NiSiTm (Pnma, no. 62) / PBE / volume: 16.5 Å³/atom
Eu₄PdPt₃ (Pm, no. 6) / r2SCAN / net magnetic moment: 3.47 μB/atom
Ce3TiBi5 (P63/mcm) / r²SCAN+rVV10 / bulk modulus: 60 GPa
BaLa₂Se₆Th (Pmc2₁, no. 26) / r²SCAN+rVV10 / formation energy: -2.27 eV/atom
AgCu₃Te₄Zr (P-43m, no. 215) / HSE06 / computed least direct gap: 2.51 eV
orthorhombic NiO₃Y perovskite / HSE06 / band gap by HSE06: 0.88 eV
Ni₆O₈Si (Fm-3m, no. 225) / r²SCAN+U / density: 5.94 g/cm³
Ge₄Pd₃Tb (C2/m, no. 12) / r2SCAN / volume: 17.9 Å³/atom
CoO₆Se₂Zn (P2₁/c, no. 14) / r²SCAN+U / computed least direct gap: 3.41 eV
Li₄O₈TiV₃ (C2/m, no. 12) / r²SCAN+U / net magnetic moment: 0.00 μB/atom
AlB₄O₁₂Sc₃ (R32, no. 155) / PBE / volume: 10.4 Å³/atom
InNaTe₂ (Ibam, no. 72) / r²SCAN+rVV10 / formation energy: -0.73 eV/atom
Na5Co7F24 (P-1) / r²SCAN+U / net magnetic moment: 0.56 μB/atom
Cl₂H₅Si₂ (P1, no. 1) / r²SCAN+D4 / formation energy: -0.40 eV/atom
Cl₄Cs₂I₂Pd (I4/mmm, no. 139) / PBE / density: 4.02 g/cm³ / energy above competing phases: 6 meV/atom / cohesive energy: 2.63 eV/atom
BaCoS₂ (Cmcm, no. 63) / r²SCAN+rVV10 / formation energy: -1.47 eV/atom
Cl₃Fe (Cm, no. 8) / r²SCAN+rVV10 / largest atomic moment: 3.79 μB / magnetisation: 0.00 T / lead of parallel spins over the best other order: -14 meV per magnetic atom; vs expt.: Cl3Fe (R-3): ordered moment = 4.3 μB (for Fe, 4.2 K)
Hf₂O₆Pt (P4₂/mnm, no. 136) / r2SCAN / formation energy: -2.67 eV/atom
Ag₂GeK₂Se₄ (Fddd, no. 70) / r²SCAN+rVV10 / density: 4.63 g/cm³ / energy above competing phases: -12 meV/atom / cohesive energy: 3.29 eV/atom; vs expt.: Ag2GeK2Se4 (orthorhombic): density = 4.56 g/cm³ (X-ray density)
AlCr₃Mg₂O₈ (R-3m, no. 166) / r2SCAN / magnetisation μ0M in r2SCAN: 0.00 T
Li₄O₇Ti₃ (R3, no. 146), no spin / r²SCAN+U / formation energy: -2.82 eV/atom
CrNbCl6 (C2/m) / r²SCAN+U+rVV10 (remark: the magnetic order is undecided) / largest atomic moment: 3.36 μB / magnetisation: 0.17 T / lead of parallel spins over the best other order: -0.1 meV per magnetic atom
AlF₆K₃ (Fm-3m, no. 225) / r2SCAN / density: 2.75 g/cm³ / energy above competing phases: 18 meV/atom / cohesive energy: 4.56 eV/atom
AgIRb₂ (R-3m, no. 166) / r²SCAN+rVV10 / density: 3.56 g/cm³ / energy above competing phases: 152 meV/atom / cohesive energy: 2.27 eV/atom
Li2CoS2 (I-4m2) / r²SCAN+rVV10 / formation energy: -0.93 eV/atom
Cu₂NiZn (P4/mmm, no. 123) / PBE / volume: 12.0 Å³/atom; vs expt.: volume = 12.01 Å³/atom (diffraction)
S₄Tm₃ (Pm-3m, no. 221) / PBE (remark: 4f moments left out) / net magnetic moment: 0.00 μB/atom
AlCs₃O₃ (C2/m, no. 12) / HSE06 / computed least direct gap: 4.31 eV
Na2Mg3C6Cl8 (P-3m1) / r²SCAN+rVV10 / density: 2.22 g/cm³ / energy above competing phases: 26 meV/atom / cohesive energy: 4.87 eV/atom
BrSTi (P2₁/m, no. 11), double counting: following, kelvin: 600 / PBEsol+DMFT at 600 K, paramagnetic / paramagnet's gap by DMFT: 0.0 eV / mass enhancement by DMFT: 1.4 / electronic heat capacity coefficient γ by DMFT, per formula unit: 5.7 mJ/(mol K²) / paramagnet's largest lasting local moment along one axis by DMFT: 0.3 μB / largest instantaneous local moment along one axis by DMFT: 1.51 μB
Cs₂F₆FeNa (P-3m1, no. 164) / r²SCAN+U / density: 3.96 g/cm³ / energy above competing phases: 50 meV/atom
KLi2GdAs2 (P-3m1) / r2SCAN / largest atomic moment: 7.03 μB / magnetisation: 0.00 T / lead of parallel spins over the best other order: -1 meV per magnetic atom